DFT results

| Crystal | Space group | Case | experimental value | Method | Remark | Result |
|---|---|---|---|---|---|---|
| cubic GaP | - | Pb substitutional on Ga (Pb_Ga), 1 out of 16 | undoped GaP (sphalerite, F-43m): band gap 2.24 eV (298 K) | DFT (PBE) | - | computed widest gap near the Fermi level 0.638 eV; computed gap between filled and empty levels 0.000 eV |
| Na₃Ag₂Cl₅ | Immm, No. 71 | neutral Na self-interstitial (Naᵢ), supercell size: 30 atoms | - | revPBE | - | computed widest gap near the Fermi level 1.715 eV; computed gap between filled and empty levels 0.000 eV |
| Al₃NPAs | Imm2, No. 44 | - | - | DFT-LDA | - | computed widest gap near the Fermi level 0.494 eV; computed gap between filled and empty levels 0.494 eV |
| ordered Mg₀.₁₂₅Zn₀.₈₇₅O | P3m1, No. 156 | - | - | DFT (PBE) | - | computed widest gap near the Fermi level 0.925 eV; computed gap between filled and empty levels 0.925 eV |
| calcite-type GaBO₃ | R3̄c, No. 167 | neutral B vacancy (V_B), supercell size: 40 atoms | - | DFT (PBE) | - | computed widest gap near the Fermi level 2.787 eV; computed gap between filled and empty levels 0.210 eV |
| YScInN₃ | P3m1, No. 156 | neutral N self-interstitial (Nᵢ), supercell size: 24 atoms | - | DFT (r2SCAN) | - | computed widest gap near the Fermi level 0.573 eV; computed gap between filled and empty levels 0.000 eV |
| WMoS₃Se | P3m1, No. 156 | Fe substitutional on Mo (Fe_Mo), 1 out of 4 | - | PBE0 | - | computed widest gap near the Fermi level 0.736 eV; computed gap between filled and empty levels 0.736 eV; net spin moment of the cell 2 μB; largest spin moment on one atom 2.990 μB |
| cuprite (Cu₂O) | - | - | band gap 2.15 eV (cuprite, time-resolved two-photon photoemission) | hybrid DFT (HSE06) | - | computed widest gap near the Fermi level 2.150 eV; computed gap between filled and empty levels 2.150 eV |
| ZnS | Imm2, No. 44 | neutral S vacancy (V_S), biaxially strained by +0.75% in the (110) plane, cell of 32 atoms | undoped ZnS (sphalerite, F-43m): band gap 3.54 eV (298 K) | PBE0@PBE | - | computed widest gap near the Fermi level 3.581 eV; computed gap between filled and empty levels 3.581 eV |
| w-BAs | - | neutral H interstitial (Hᵢ), supercell size: 36 atoms | undoped BAs (F-43m): band gap 1.8 eV (approximate value) | SCAN | doubtful: the moment doesn't fit the electron count, so bands are partly filled on this k-mesh | computed widest gap near the Fermi level 0.899 eV; computed gap between filled and empty levels 0.000 eV |
| NaI | Fm3̄m, No. 225 | neutral F interstitial (Fᵢ), supercell size: 32 atoms | undoped NaI (rock salt, Fm-3m): band gap 5.9 eV (mostly low-temperature values) | r²SCAN+D3(BJ) | - | computed widest gap near the Fermi level 4.496 eV; computed gap between filled and empty levels 0.000 eV |
| hexagonal GeSb₄Te₇ | - | Bi substitutional on Sb (Bi_Sb) (site 1 of 2), 1 out of 16 | GeSb4Te7 (amorphous): optical gap 0.5 eV (film, optical transmission) | hybrid DFT (HSE06) | - | computed widest gap near the Fermi level 0.532 eV; computed gap between filled and empty levels 0.532 eV |
| Li5TiP3 | P-1 | - | - | MS2 | - | computed widest gap near the Fermi level 0.886 eV; computed gap between filled and empty levels 0.886 eV |
| LiNiVO₄ | Cmcm, No. 63 | Cd substitutional on Li (Cd_Li), 1 out of 4 | - | DFT (PBE) | doubtful | computed widest gap near the Fermi level 0.860 eV |
| Si2N2O | Cmc21 | - | - | optB88-vdW | - | computed widest gap near the Fermi level 4.971 eV; computed gap between filled and empty levels 4.971 eV |
| Sr2SnS4 | Ama2 | neutral Sr vacancy (8-fold site), 28-atom cell | - | DFT (PBEsol) | doubtful: the moment doesn't fit the electron count, so bands are partly filled on this k-mesh | computed widest gap near the Fermi level 2.359 eV; computed gap between filled and empty levels 0.000 eV |